DFT results

[LDA] CdBa2H6 [No. 225]: energy of formation = -0.45 eV/atom
[PBEsol] WPtRu [P4/nmm], on the lattice of WPtCu: density of states within about 0.2 eV of the Fermi level = 0.794 states/eV per atom, Drude plasma energy (mean over directions) = 5.267 eV, Drude plasma energy (in the basal plane) = 6.158 eV, resistivity times mean free path, ρλ (mean over directions) = 8.453 10⁻¹⁶ Ω m², resistivity times mean free path, ρλ (in the basal plane) = 6.275 10⁻¹⁶ Ω m², resistivity times mean free path, ρλ (along c) = 27.64 10⁻¹⁶ Ω m²
[r2SCAN] Ag2KCl3 [No. 71]: mean electron mass = 0.38 m_e
[r2SCAN] SnTi2 [No. 194]: volume = 18.1 Å³/atom; vs expt.: volume = 17.81 Å³/atom (diffraction)
[r²SCAN+D3(BJ)] TeSe2 [No. 12], -4.5% biaxial strain in the (100) plane: volume = 29.8 Å³/atom
[HSE06] VTl2F4 [I4/mmm], +2.4% biaxial strain in the (001) plane: net moment = 0.43 μB/atom
[r2SCAN] WRu2Ir [Ama2]: electron-phonon coupling constant λ = 0.388, electrons' mean free path at 300 K = 8.206 nm
[r2SCAN] SnNi6Ta [No. 123], -1% biaxial strain in the (110) plane: density of states within about 0.2 eV of the Fermi level = 0.538 states/eV per atom, energy relative to the unstrained cell = 2.981 meV/atom, mean in-plane stress, positive in tension = -3.969 GPa
[MACE-MPA-0 (machine-learned potential)] Ni2CuZn5 [I4/mmm]: bulk modulus = 117 GPa
[PBEsol] Ag4SnIn [P4/mmm]: density of states within about 0.2 eV of the Fermi level = 0.267 states/eV per atom
[PBEsol] Ta5NbN10 [Amm2]: energy of formation = -1.11 eV/atom
[r2SCAN] LaCuTe [P4/nmm], on the lattice of LaAuTe: lowest optical phonon at the zone centre (negative if imaginary) = -62.07 cm⁻¹
[r2SCAN] CuGaAl [I4mm]: resistivity times mean free path, ρλ (in the basal plane) = 6.210 10⁻¹⁶ Ω m², resistivity times mean free path, ρλ (along c) = 6.327 10⁻¹⁶ Ω m²
[r2SCAN] MnPbCs2Br6 [No. 164]: mean electron mass = 1.22 m_e
[r2SCAN] AlB2N3 [No. 186], -1.5% biaxial strain in the (0001) plane, other dimensions held: mean distance to the nearest neighbour = 1.590 Å, shortest distance from B to its first shell of neighbours = 1.518 Å, longest distance from B to its first shell of neighbours = 1.653 Å
[LDA] Co2Fe3 [C2/m], +2.4% biaxial strain in the (001) plane: density of states within about 0.2 eV of the Fermi level = 0.945 states/eV per atom, spin polarisation near the Fermi level = -58.60 %, largest spin moment on one atom = 2.563 μB